Calculated properties

compound  symmetry  case  experiment  functional  remark  CBM effective mass [m_e]
tetragonal BiOBr  P4/nmm  +0.75% uniaxial strain along [100]  -  rev-vdW-DF2  -  0.40
Li$_{3}$PS$_{2}$Se$_{2}$  No. 42  -  -  r2SCAN meta-GGA  -  0.62
Sb$_{4}$Se$_{3}$Te$_{3}$  -  ultrathin sheet, biaxial strain ε$_{∥}$ = +4.5%  -  LAK  -  0.15
GaInP$_{2}$  No. 8  external pressure of 0.5 GPa  GaInP2 (alloy, F-43m): electron mass = 0.092 m_e (film, optically detected cyclotron resonance)  PBE+D3  -  0.08
In$_{2}$MgO$_{6}$Zn$_{2}$  No. 160  biaxially strained by +0.8% in the (0001) plane  -  TPSS  -  0.20
Ga$_{3}$InSSe$_{3}$  No. 156  uniaxially strained by +1.5% along [0001], zero transverse strain  -  r2SCAN+rVV10  -  0.16
H2SeO4  P212121  -  -  DFT-LDA  -  0.61
CuI  -  ultrathin sheet  -  rSCAN  -  0.35
Ge$_{2}$HfO$_{8}$Sn  No. 82  -  -  DFT (PBE)  -  0.29
AgNaO  No. 139  -  -  DFT (PBEsol)  -  0.52
Si3Ge2Sn  P3m1  -  -  r2SCAN meta-GGA  doubtful  0.15
wurtzite AlN  No. 186  applied [0001]–[11-20] shear of +3.6%  -  DFT (PBEsol)  -  0.35
GaInN$_{4}$Sc$_{2}$  No. 6  -  -  DFT-LDA  -  0.21
Ag$_{3}$O$_{4}$V  No. 2  biaxially strained by +3% in the (001) plane  -  DFT (PBEsol)  doubtful: it relaxed to a cell whose proportions differ from the given one's by over 8%  1.29
Cd$_{2}$SSe  No. 160  biaxially strained by +1% in the (0001) plane  -  PBE+D3  -  0.08
Mg3Zn2CdS3Se3  P31m  +2.4% uniaxial strain along [0001]  -  DFT (PBEsol)  -  0.15
ZrSiC2  P3m1  -0.8% biaxial strain in the (0001) plane  -  DFT (PBEsol)  -  0.66
HfSSe  -  ultrathin sheet  -  DFT (PBEsol)  doubtful  0.35
Mg$_{3}$Se$_{4}$Zn  No. 215  -  -  DFT (PBEsol)  -  0.16
CaZrTa2O8  C2  -1.5% biaxial strain in the (100) plane  -  DFT (PBEsol)  -  1.13
GeO$_{4}$Ti  No. 113  using the HfGeO$_{4}$ cell parameters  -  PBE+U  -  2.45
AlIn$_{3}$P$_{4}$  No. 215  (001) plane strained biaxially by +2.4%, remaining dimensions unchanged  -  r2SCAN meta-GGA  -  0.11
MgCdZnO3  P21  +3% biaxial strain in the (001) plane, other dimensions held  -  DFT (PBEsol)  doubtful: it relaxed to a cell whose proportions differ from the given one's by over 8%  0.19
Mn2ZrTiO6  R3  -  -  DFT (PBE)  -  2.25